First-principles data

Formula  Space group  Case  experiment  Functional  Calculated VBM–CBM gap [eV]
half-Heusler TiCoSb  F-43m  -1.2% uniaxial strain along [110]  -  LAK  1.2
MoS8Ta2W  Pmm2, orthorhombic  (010) plane strained biaxially by -3%  -  LDA  0.0
O4SiZr  Cmmm, orthorhombic  -  O4SiZr (body-centred tetragonal, I41/amd): band gap 6.5 eV (approximate experimental value)  GW (G0W0 from PBE)  3.2
wurtzite BeSe  P63mc  +3% biaxial strain in the (0001) plane, other dimensions held  unstrained BeSe (F-43m): band gap 4.0 eV  PBE  3.3
CO6Sn2  C222, orthorhombic  -  -  HSE06@PBE  3.5
MoN2Ti  P-3m1, trigonal  +1.5% (0001) biaxial strain, out-of-plane dimension fixed  -  r2SCAN  0.0
O6Pb2SnZr  P4/mmm, tetragonal  -  -  PBEsol  2.3
Sn2Si3  Cm  +1% biaxial strain in the (001) plane  -  PBEsol  0.2
chlorargyrite (AgCl)  -  uniaxially strained by +1.6% along [001], zero transverse strain  unstrained AgCl (Fm-3m): band gap 3.33 eV  GW (G0W0 from PBE)  2.4
CdRh2Sn  Fm-3m, cubic  external pressure of 2.5 GPa  -  PBE  0.0
CN3Ti4  P4/mmm, tetragonal  uniaxial strain ε = +2% along [001]  -  PBE  0.0
O4SiSn  C2, monoclinic  uniaxial strain ε = +1.6% along [010]  -  HSE06@PBE  4.8
WTeO6  R-3  -  -  GW (G0W0 from PBE)  2.9
LiNbO2S  Cc  +1.5% biaxial strain in the (001) plane  -  HSE06@PBE  1.8
Ga4Ge  R-3m, rhombohedral  -  -  HSE06  0.5
B1 ClLi  -  external pressure of 6 GPa  ClLi (NaCl structure, Fm-3m) at ambient pressure: band gap 9.5 eV (approximate value)  GW (G0W0 from PBE)  9.6
Ge2Pt  Pnnm, orthorhombic  [010]–[100] shear strain: +1.5%  unstrained Ge2Pt (Pnnm): band gap 0 eV (metallic, no gap)  PBEsol  0.0
hcp Mg  P6_3/mmc, hexagonal  -  band gap 0 eV (a metal, no gap)  PBEsol  0.0
zinc-blende BP  F-43m  -  band gap 2.0 eV (adamantine, 300 K)  LDA  1.1
SSe5TiZr2  Cm, monoclinic  -  -  r2SCAN+D3(BJ)  0.3
Co3Ge2  P-6m2, hexagonal  uniaxially strained by +1.5% along [0001], zero transverse strain  -  LDA  0.0
HfS8Zr3  I-42m, tetragonal  -  -  HSEsol  1.7
MgTaNbO6  P-421m  +3% biaxial strain in the (100) plane  -  PBE  2.3
MoN2Zr  P-3m1, trigonal  -  -  LDA (VWN)  0.0